{"formula": "monoclinic In2Sb2SeSTe4", "sg": "Cm", "xc": "HSE06+D3(BJ)", "mean electron effective mass [electron masses]": 0.24}
{"formula": "rhombohedral calcium rhodium arsenide Ca2Rh3As", "sg": "R-3m", "case": "biaxially strained by -0.5% in the (0001) plane", "xc": "r2SCAN", "lowest optical phonon at the zone centre (negative if imaginary) [cm⁻¹]": 93.59}
{"formula": "monoclinic Na2CdSnSe2S2", "sg": "C2", "xc": "PBEsol", "longitudinal speed of sound in a polycrystal [km/s]": 2.967, "transverse speed of sound in a polycrystal [km/s]": 1.351, "elastic Debye temperature [K]": 149.4}
{"formula": "rhombohedral Ta4Ge3Sn", "sg": "R3m", "xc": "HSE12", "calculated band gap [eV]": 0.0}
{"formula": "rhombohedral beryllium zinc sulfide BeZnS2", "sg": "R3m", "case": "biaxially strained by +0.8% in the (0001) plane", "xc": "r2SCAN", "strain normal to the (0001) plane [%]": -0.396}
{"formula": "tetragonal silver gallium germanide AgGa2Ge", "sg": "P4/mmm", "xc": "PET-OMAD-S (machine-learned potential)", "formation energy [eV per atom]": 0.1}
{"formula": "tetragonal CdSe (cadmium(II) selenide)", "sg": "P42/mnm", "measured": "CdSe (P63mc): volume = 28.05 Å³/atom (diffraction)", "xc": "MACE-MPA-0 (machine-learned potential)", "volume [Å³ per atom]": 32}
{"formula": "hexagonal Nb-Co compound NbCo5", "sg": "P-62m", "xc": "HSE06", "remark": "doubtful: the cell isn't fully relaxed", "density of states within about 0.2 eV of the Fermi level [states/eV per atom]": 0.488, "spin polarisation near the Fermi level [%]": -30.98, "largest spin moment on one atom [μB]": 1.980}
{"formula": "Cs2Rb3H5", "sg": "C2/m", "xc": "r2SCAN+D4", "remark": "doubtful: it includes the strain energy of another functional's geometry", "formation energy [eV per atom]": -0.3}
{"formula": "orthorhombic potassium sodium hydride KNa2H3", "sg": "Immm", "xc": "PBEsol", "mean electronic relative permittivity": 3.046, "long-wavelength refractive index (mean over directions)": 1.745}
{"formula": "CdZnI3Br", "sg": "P1", "xc": "r2SCAN+D3(BJ)", "remark": "without LO-TO splitting", "highest zone-center phonon frequency [cm⁻¹]": 209}
{"formula": "orthorhombic lead iridium rhodium nitride Pb2IrRhN2", "sg": "Pmmm", "xc": "HSE06", "calculated band gap [eV]": 0.0}
{"formula": "monoclinic potassium yttrium indium oxide K2YInO4", "sg": "P2/m", "xc": "r2SCANh", "calculated band gap [eV]": 4.1}
{"formula": "monoclinic SnSe2O6", "sg": "P21/c", "case": "biaxially strained by +2.4% in the (100) plane", "xc": "SevenNet-l3i5 (machine-learned potential)", "remark": "without LO-TO splitting", "highest zone-center phonon frequency [cm⁻¹]": 831}
{"formula": "D022 NbNi3", "case": "+1% uniaxial strain parallel to [001]", "xc": "r2SCAN", "remark": "without LO-TO splitting", "highest zone-center phonon frequency [cm⁻¹]": 244}
{"formula": "trigonal scandium indium gallium nitride ScInGa2N4", "sg": "P3m1", "xc": "WC", "formation energy [eV per atom]": -0.8}